DFT results

formula	space group	case	functional	remark	result	observed
NbAs	I41md, tetragonal	+2% isotropic strain within the (110) plane	CHGNet 0.3.0 (machine-learned potential)	-	volume per atom 18.2 Å^3/atom	unstrained NbAs (I41md): volume 17.39 Å³/atom (diffraction)
CdHOBr	P63mc, hexagonal	+1.5% isotropic strain within the (0001) plane	vdW-DF2	-	volume per atom 18.4 Å^3/atom	-
Ta4NbW	C2/m, monoclinic	-	PET-MAD-S 1.6 (machine-learned potential)	-	compression modulus 140 GPa	-
wurtzite CdS	-	+1% isotropic strain within the (11-20) plane	DFT-PBEsol	-	calculated lowest direct band-gap energy E_dir 0.974 eV	unstrained CdS (P63mc): band gap 2.5 eV (298 K)
RbC2N2Br	C2/m, monoclinic	-	DFT-PBEsol	-	me* 0.90 m0	-
BaTa2P2	I4/mmm, tetragonal	same cell size and shape as BaV2P2	DFT-PBEsol	-	DOS near EF (about ±0.2 eV) 0.357 states/eV per atom; ħω_p (directional average) 4.598 eV; ħω_p,ab 5.291 eV; Drude plasma energy ħω_p along the c axis 2.730 eV; directionally averaged resistivity–mean free path product 16.13 10⁻¹⁶ Ω m²; basal-plane resistivity scaling figure of merit (ρ0λ) 13.12 10⁻¹⁶ Ω m²	-
LiAg2NbSe3S	Cm	-	optB88-vdW	-	directional harmonic mean hole mass ⟨1/mh*⟩⁻¹ 0.807 m0; alloy formation enthalpy from the P-42m parent compounds LiAg2NbSe4 and LiAg2NbS4 -2.416 meV/atom	-
Au2Pb2BiSb	P-4m2, tetragonal	-	DFT-HSE06	-	calculated band gap Eg 0.00 eV	-
Sr2Au4ZnAgAl4	C2/m	-	vdW-DF2	-	ΔEf -0.58 eV/atom	-
CaGa2P2O7	R32, rhombohedral	-	SOGGA	-	mean electronic dielectric constant ε∞ 3.195; isotropically averaged refractive index n(λ → ∞) 1.788; refractive index difference ne − no -0.075	-
Mg3IrGa3Ge2	P-62m, hexagonal	-	mBEEF	-	ΔEf -0.32 eV/atom	-
Ti2Li	I4/mmm, tetragonal	-	HISS	without LO-TO splitting	highest Γ-point phonon frequency 325 cm⁻¹	-
Li2Cu2TiS4	I-42m	-	PET-MAD-S 1.6 (machine-learned potential)	-	G_Hill 20.38 GPa; E_Hill 52.84 GPa; elastic tensor component C11 94.30 GPa; elastic tensor component C12 26.62 GPa; elastic tensor component C13 28.10 GPa; elastic tensor component C33 50.87 GPa	-
YVS4	P-1	-	rVV10	-	directional harmonic mean hole mass ⟨1/mh*⟩⁻¹ 1.452 m0; G_Hill 10.99 GPa; E_Hill 28.41 GPa; Poisson's ratio (Hill) 0.293	-
zinc-blende BP	F-43m, cubic	-0.8% uniaxial strain parallel to [001]	GFN1-xTB (tight binding)	-	ΔE vs. the undeformed cell 0.618 meV/atom; tension-positive uniaxial stress -2.086 GPa	-
MnGaGe	P4/nmm, tetragonal	uniaxial [100] strain of -2.4%, laterally clamped	AM05	doubtful	ΔE vs. the undeformed cell 5.249 meV/atom	-
ZrPtGa	P63/mmc, hexagonal	-	DFT (LDA)	-	lowest zone-center optical phonon frequency (negative if imaginary) 70.65 cm⁻¹	-
Sr2TaNO3	Cmcm, orthorhombic	-	LMBJ	-	calculated lowest direct band-gap energy E_dir 2.189 eV	-
BaCa2S3	Immm, orthorhombic	-	DFT-r2SCAN	-	volume per atom 27.8 Å^3/atom	-
PtCuAg2	P4mm, tetragonal	-	EAM (force field)	doubtful: it relaxed to a cell whose proportions differ from the given one's by over 8%	G_Hill 44.68 GPa; E_Hill 120.0 GPa; elastic tensor component C11 229.4 GPa; elastic tensor component C12 76.62 GPa; elastic tensor component C13 104.6 GPa; elastic tensor component C33 138.9 GPa	-
POFCl2	P21/c, monoclinic	-	DD-RSH-CAM	-	calculated lowest direct band-gap energy E_dir 10.10 eV	-
ScRh2Ni	P4/mmm, tetragonal	-	r²SCAN+rVV10	-	DOS near EF (about ±0.2 eV) 0.982 states/eV per atom; average Fermi velocity 3.635 10⁵ m/s	-
tetragonal CHN	I4mm	at 4.5 GPa	HSE06+D3	-	cell parameter a 3.825 Å; lattice constant c 4.132 Å; crystal density 1.484 g/cc; average nearest-neighbor distance 1.104 Å; shortest C–neighbor distance in the first coordination shell 1.082 Å; distance from C to its farthest first-shell neighbor 1.148 Å	CHN (phase I (tetragonal, high-temperature), I4mm) at ambient pressure: a = 4.63, c = 4.34 Å (diffraction)
TiGe3O8	P2/m	-	DFT-r2SCAN	-	mean bond length between the Ti site and its 6 nearest neighbours 1.947 Å	-